{"compound": "InGaN2", "space_group": "R3m", "system": "neutral N vacancy (next to 3 Ga and 1 In), 28-atom cell", "method": "PBEsol", "avg. 1NN radial relaxation around the defect (+ outward, − inward) [Å]": 0.053, "maximum host-atom displacement Δr_max [Å]": 0.334}
{"compound": "Ga2CO", "space_group": "P3m1, no. 156", "method": "PBE", "K0 [GPa]": 128}
{"compound": "GaIn3As4", "space_group": "P1, no. 1", "system": "neutral As on the In site (As_In) (site 3 of 3), 32-atom cell, μi = μi(pure element)", "method": "PBEsol", "remark": "doubtful", "formation energy [eV]": 1.54}
{"compound": "InGaS3", "space_group": "C2/m", "system": "(001) surface, 21.0 Å film", "method": "r²SCAN", "nearest-neighbor distance averaged over all atoms [Å]": 2.342, "distance between the top and bottom atomic planes of the slab [Å]": 20.32, "minimum interatomic distance [Å]": 2.260}
{"compound": "NiCoSbI (11-20) surface", "space_group": "P3m1, no. 156", "system": "3.9 Å thick", "method": "PBE", "remark": "doubtful: it includes the strain energy of another functional's geometry", "γ_surf [J/m2]": 0.25}
{"compound": "GeSiN2O (010) surface", "space_group": "Cm, no. 8", "system": "7.5 Å thick", "method": "r²SCAN", "ionisation energy [eV]": 6.73}
{"compound": "YLaO3 (11-20) surface", "space_group": "P3m1, no. 156", "system": "7.6 Å thick", "method": "SevenNet-0 (machine-learned potential)", "γ_surf [J/m2]": 0.94}
{"compound": "MoTe2", "space_group": "P21/m", "system": "sheet, 1 layer", "method": "PET-MAD-S 1.6 (machine-learned potential)", "remark": "doubtful: it includes the strain energy of another functional's geometry", "ΔHf [eV atom⁻¹]": -0.28}
{"compound": "Bi4Sb2Te9", "space_group": "P-1, no. 2", "system": "Sn incorporated on the Sb sublattice (Sn_Sb), substituted fraction x = 1/4", "method": "vdW-DF-cx", "remark": "doubtful: it includes the strain energy of another functional's geometry", "substitution energy [eV]": -0.24}
{"compound": "Co2CuS4", "space_group": "I41/amd, no. 141", "system": "Ag incorporated on the Cu sublattice (Ag_Cu), substituted fraction x = 1/4", "method": "rev-vdW-DF2", "near-Fermi-level density of states (DOS, window half-width ≈ 0.4 eV) [states/eV per atom]": 0.462}
{"compound": "MgCdSe2", "space_group": "R3m", "system": "(11-20) surface, 10.8 Å film", "method": "PBE", "γ_surf [J/m2]": 0.35}
{"compound": "Al2Cu2Pt (001) surface", "space_group": "C2/m, no. 12", "system": "4.5 Å thick", "method": "PET-OMat-S (machine-learned potential)", "γ_surf [J/m2]": 1.54}
{"compound": "Al2CS", "space_group": "R3m, no. 160", "system": "P incorporated on the S sublattice (P_S), P doping level: 25%", "method": "MS2", "near-Fermi-level density of states (DOS, window half-width ≈ 0.4 eV) [states/eV per atom]": 0.179}
{"compound": "HgMg5STeSe4", "space_group": "Cm, no. 8", "method": "PBE", "remark": "doubtful: it includes the strain energy of another functional's geometry", "energy of mixing ΔE_mix (reference states: Mg5HgSTe5 and Mg5HgSSe5, both in space group Cm) [meV atom⁻¹]": 22.18}
{"compound": "monoclinic NaOH (010) surface", "space_group": "P21/m, no. 11", "system": "6.7 Å thick", "method": "HSE06@PBE", "ionisation energy [eV]": 5.57}
{"compound": "3R-MoS2", "system": "2D slab, thickness of 3 layers", "experiment": "MoS2 (P63/mmc): electron affinity 4 eV", "method": "PBEsol", "remark": "doubtful", "E_vac − E_CBM [eV]": 4.40}
{"compound": "Sc2O3", "space_group": "P-3m1, no. 164", "experiment": "Sc2O3 (Ia-3): band gap 6.3 eV", "method": "HSE06", "calculated band gap [eV]": 5.24}
{"compound": "B2AlAsSb2", "space_group": "P3m1, no. 156", "method": "PBEsol", "unit-cell parameter a [Å]": 3.785, "lattice parameter c [Å]": 9.448}
{"compound": "1T-HfS2", "system": "neutral S self-interstitial (S_i), Hf-rich chemical potentials, 27 atoms per supercell, biaxial ε∥ = -3% in (0001)", "method": "LDA", "remark": "doubtful: it includes the strain energy of another functional's geometry", "formation energy [eV]": 4.16}
{"compound": "CaSeO3", "space_group": "Pnma, no. 62", "method": "PBE", "unit-cell parameter a [Å]": 6.516, "b-axis lattice constant [Å]": 8.498, "lattice parameter c [Å]": 5.424, "ρ_calc [g/cc]": 3.694, "nearest-neighbor distance averaged over all atoms [Å]": 1.866, "average distance from Se to its 3 nearest neighbors [Å]": 1.741}
{"compound": "CoV3", "space_group": "Pm-3n, no. 223", "system": "neutral Co vacancy defect (Va_Co), Co-rich case, periodic cell with 32 atoms", "method": "MACE-MPA-0 (machine-learned potential)", "formation energy [eV]": 2.99}
{"compound": "IrO2", "space_group": "P42/mnm, no. 136", "system": "W incorporated on the Ir sublattice (W_Ir), substituted fraction x = 1/8", "method": "PBEsol", "near-Fermi-level density of states (DOS, window half-width ≈ 0.4 eV) [states/eV per atom]": 0.457}
{"compound": "monoclinic GaAlO3 (100) surface", "system": "17.7 Å thick", "experiment": "GaAlO3 (alloy, R-3c): band gap 6.45 eV (film, XPS energy-loss onset)", "method": "PBEsol", "calculated band gap [eV]": 2.95}
{"compound": "GeTiO3", "system": "Sb incorporated on the Ge sublattice (Sb_Ge) in a sheet, substituted fraction x = 1/6", "method": "PBEsol", "remark": "doubtful", "ionisation energy [eV]": 3.68}